cubic Sn<sub>2</sub>ZrTiO<sub>6</sub> in Fm-3m by GW (G0W0@PBEsol) => calculated bandgap energy 2.14 eV
NaH in Fm-3m by DFT (PBE) => lattice parameter along the a axis 4.838 Å, theoretical density 1.408 g/cm3, avg. NN distance r<sub>NN</sub> 2.419 Å, smallest first-neighbour distance of sodium 2.419 Å, maximum distance from Na to its first-shell neighbors 2.419 Å; vs experiment: a = 4.872 Å (rocksalt), density 1.36 g/cm³ (rock-salt)
orthorhombic LaYPt<sub>4</sub>Si<sub>4</sub> in Cmmm by PET-OMAD-S (machine-learned potential) => bulk elastic modulus 143 GPa
trigonal ordered ZnS<sub>0.75</sub>Te<sub>0.25</sub> in P3m1 by MACE-MPA-0 (machine-learned potential) => G<sub>Hill</sub> 24.20 GPa, E<sub>Hill</sub> 63.65 GPa, elastic constant C<sub>11</sub> 88.36 GPa, elastic constant C<sub>12</sub> 43.16 GPa, elastic constant C<sub>13</sub> 34.47 GPa, elastic constant C<sub>33</sub> 116.7 GPa
trigonal ordered Cd<sub>0.75</sub>Hg<sub>0.25</sub>Te in P3m1, under biaxial strain of +1% in the (0001) plane, other dimensions fixed by Stillinger-Weber (force field) => strain energy 2.086 meV/atom, half-trace of the in-plane stress tensor (compression negative) 0.967 GPa
monoclinic Tl<sub>3</sub>AsSe<sub>2</sub>S in Cm, +1.6% strain applied along the [001] axis by DFT-LDA => cell volume per atom 26.2 A^3/atom
hexagonal KSr<sub>2</sub>AsI<sub>2</sub> in P-6m2, constrained to the RbSr<sub>2</sub>AsI<sub>2</sub> lattice by DFT (PBEsol) => calculated bandgap energy 0.87 eV
ZnHgSeTe in Pmm2, -0.5% biaxial strain in the (100) plane by Stillinger-Weber (force field) => lowest q = 0 optical phonon frequency ν<sub>opt</sub> (minus sign if imaginary) 79.09 1/cm
half-Heusler ScPtSb by DFT (PBE) => lowest q = 0 optical phonon frequency ν<sub>opt</sub> (minus sign if imaginary) 148.6 1/cm
tetragonal In<sub>3</sub>AsSb<sub>2</sub> in I-4m2 by MACE-MPA-0 (machine-learned potential) => lowest q = 0 optical phonon frequency ν<sub>opt</sub> (minus sign if imaginary) 43.67 1/cm
orthorhombic ordered Mo<sub>0.25</sub>W<sub>0.75</sub>S<sub>2</sub> in Imm2, +2.4% strain applied along the [001] axis by PET-OMAD-S+D3(BJ) (machine-learned potential) => strain energy 6.650 meV/atom, σ (uniaxial, tension positive) 5.389 GPa
VNbCSi in R3m by DFT-LDA => density of electronic states g(E) within roughly 0.2 eV on either side of the Fermi level 0.913 states/eV per atom, average Fermi velocity 3.447 10⁵ m/s
Na3SbO4 in I-43m by DFT (r2SCAN) => cell volume per atom 13.3 A^3/atom; vs experiment: Na3SbO4 (P2/c): volume 12.21 Å³/atom (diffraction)
rhombohedral ordered Sc<sub>0.5</sub>Ga<sub>0.5</sub>N in R-3m by DFT (r2SCAN) => lowest q = 0 optical phonon frequency ν<sub>opt</sub> (minus sign if imaginary) 138.2 1/cm, orientationally averaged electronic relative permittivity ε<sub>r</sub>,∞ 8.047, n<sub>avg</sub> (long-wavelength limit, mean over directions) 2.837, optical birefringence (extraordinary minus ordinary) -0.060
trigonal ordered CdS<sub>0.5</sub>Te<sub>0.5</sub> in P3m1 by DFT-LDA => cell volume per atom 28.8 A^3/atom
diamond-cubic Ge in Fd-3m, at 1.5 GPa by GFN1-xTB (tight binding) => cell volume per atom 23.9 A^3/atom; vs experiment: Ge (Fd-3m) at ambient pressure: volume 22.63 Å³/atom (diffraction)
Ca3Al2N4 in C2/c, -1% uniaxial strain along [001] by HSE06@PBE => calculated minimum direct band gap 3.950 eV
TaNbCN in Pmn21 by DFT-LDA => density of electronic states g(E) within roughly 0.4 eV on either side of the Fermi level 0.475 states/eV per atom, ΔE relative to the Imm2 configuration 0.584 meV/atom
trigonal CdGe<sub>2</sub>I<sub>6</sub> in P-3m1 by GLLB-SC => electron effective mass 0.68 mₑ
orthorhombic CoFe in Cmmm, +1.5% strain applied along the [100] axis by DFT (PBE) => net spin moment 2.17 μB/atom; vs experiment: unstrained CoFe (Pm-3m): saturation moment per atom 2.5 μB (0 K)
Co5Pd3Si2Ge2 in Pmm2, at 4.5 GPa by DFT (PBE) => lattice parameter along the a axis 3.955 Å, unit-cell parameter b 5.210 Å, lattice constant c 7.187 Å, theoretical density 9.143 g/cm3, avg. NN distance r<sub>NN</sub> 2.359 Å, smallest first-neighbour distance of cobalt 2.201 Å
monoclinic ZrTaVSi<sub>6</sub> in P2, -0.75% strain applied along the [010] axis by DFT (PBE) => cell volume per atom 14.7 A^3/atom
rock-salt potassium fluoride, [111] axis strained by +1.5%, remaining dimensions unchanged by DFT (PBEsol) => low-frequency dielectric constant 6.3; vs experiment: unstrained KF (Fm-3m): static permittivity 5.46 (tabulated)
γ-nickel by DFT (PBEsol) => elastic constant C<sub>12</sub> 184.0 GPa, elastic constant C<sub>44</sub> 147.5 GPa, maximum spin magnetic moment on a single atom 0.616 μB; vs experiment: C12 147.3 GPa (single crystal, 293 K, adiabatic), C44 124.2 GPa (single crystal, 300 K), ordered moment 0.62 μB (for Ni, neutron scattering)
thiospinel CuTi<sub>2</sub>S<sub>4</sub>, +1% biaxial strain parallel to (001) by DFT (r2SCAN) => theoretical density 3.809 g/cm3, avg. NN distance r<sub>NN</sub> 2.307 Å, smallest first-neighbour distance of copper 2.252 Å, maximum distance from Cu to its first-shell neighbors 2.252 Å, strain along the (001) plane normal -1.075 %
tetragonal Mn<sub>2</sub>PtPd<sub>5</sub> in P4/mmm, +1.6% biaxial strain parallel to (110) by DFT (PBEsol) => density of electronic states g(E) within roughly 0.2 eV on either side of the Fermi level 1.056 states/eV per atom, spin polarisation near the Fermi level 5.04 %, maximum spin magnetic moment on a single atom 3.848 μB, strain energy 7.219 meV/atom, half-trace of the in-plane stress tensor (compression negative) 5.065 GPa
Ni2GeSi in Pmn21 by MACE-MPA-0 (machine-learned potential) => cell volume per atom 12.8 A^3/atom
rock-salt sodium bromide, under biaxial strain of +4.5% in the (001) plane, other dimensions fixed by GW (G0W0@PBE) => calculated bandgap energy 6.30 eV; vs experiment: unstrained NaBr (NaCl structure, Fm-3m): band gap 7.5 eV (approximate value)
B4 magnesia by MACE-MPA-0 (machine-learned potential) => cell volume per atom 12.1 A^3/atom; vs experiment: MgO (Fm-3m): volume 9.44 Å³/atom (diffraction)
trigonal Hg<sub>2</sub>Ga<sub>2</sub>SSe<sub>3</sub> in P3m1 by SevenNet-0 (machine-learned potential) (remark: doubtful: it includes the strain energy of another functional's geometry) => ΔH<sub>f</sub> -0.10 eV atom⁻¹
HfTaSi2 in P4/mmm by PET-OMat-S (machine-learned potential) => elastic constant C<sub>44</sub> 18.06 GPa, Poisson's ratio (Hill) 0.345, aggregate compressional wave velocity V<sub>P</sub> 4.561 km s⁻¹, aggregate shear-wave velocity V<sub>S</sub> 2.218 km s⁻¹, elastic-constant Debye temperature T<sub>D</sub> 283.0 K
Sr2HfZrO6 in Amm2 by PW91 => calculated bandgap energy 3.62 eV